Within RPBE, HoRh2 [Fd-3m] is found to have a cell volume per atom of 18.1 Å³/atom. Experimentally, it has a volume of 17.06 Å³/atom (diffraction).
Within vdW-DF3-opt2, BaIn2O4 [P21/c] is found to have a cell volume per atom of 14.9 Å³/atom. Experiment gives it a volume of 14.68 Å³/atom (diffraction).
rutile titanium(IV) oxide [P42/mnm] was studied in HSE06, where its cell volume per atom equals 10.3 Å³/atom. In experiments on TiO2 (P42/mnm), the volume is 10.40 Å³/atom (diffraction).
Within revPBE, Li3Al2 [R-3m] is found to have a cell volume per atom of 16.6 Å³/atom.
MgNb2O6 [Pbcn] was studied in HSE06, where its cell volume per atom equals 11.3 Å³/atom. Experimentally, MgNb2O6 (Pbcn) has a volume of 11.31 Å³/atom (diffraction).
Pt2Al3 [P-3m1] was studied in revTPSS, where its cell volume per atom equals 15.9 Å³/atom.
trigonal caesium nitrate was studied in RPBE, where its cell volume per atom equals 22.1 Å³/atom. In the lab, CsNO3 (P31) shows a volume of 18.00 Å³/atom (diffraction).
Within optB86b-vdW, Ni2NbAl [Fm-3m] is found to have a cell volume per atom of 13.2 Å³/atom.
neodymium orthovanadate [I41/amd] was studied in LDA, where its cell volume per atom equals 13.9 Å³/atom. Experiment gives it a volume of 14.39 Å³/atom (diffraction).
Within HSEsol, FeAl2O4 [Fd-3m] is found to have a cell volume per atom of 9.4 Å³/atom. In the lab, it shows a volume of 9.69 Å³/atom (diffraction).
Within optB86b-vdW, B20 RuGe [P213] is found to have a cell volume per atom of 14.4 Å³/atom.
Bi12SiO20 [I23] was studied in r2SCAN0, where its cell volume per atom equals 15.6 Å³/atom. When it is measured, the volume is 15.63 Å³/atom (diffraction).
Zn2Te3O8 [C2/c] was studied in HSEsol, where its cell volume per atom equals 14.4 Å³/atom. In experiments on it, the volume is 14.82 Å³/atom (diffraction).
calcium tantalum oxynitride [Pmc21] was studied in BEEF-vdW, where its cell volume per atom equals 12.7 Å³/atom.
aluminium tungstate [Pbcn] was studied in r2SCAN+D4, where its cell volume per atom equals 15.2 Å³/atom.
Pb2Nb2O3(SeO3)4 [C2/c] was studied in PBE0, where its cell volume per atom equals 16.0 Å³/atom. In the lab, it shows a volume of 15.45 Å³/atom (293 K, diffraction).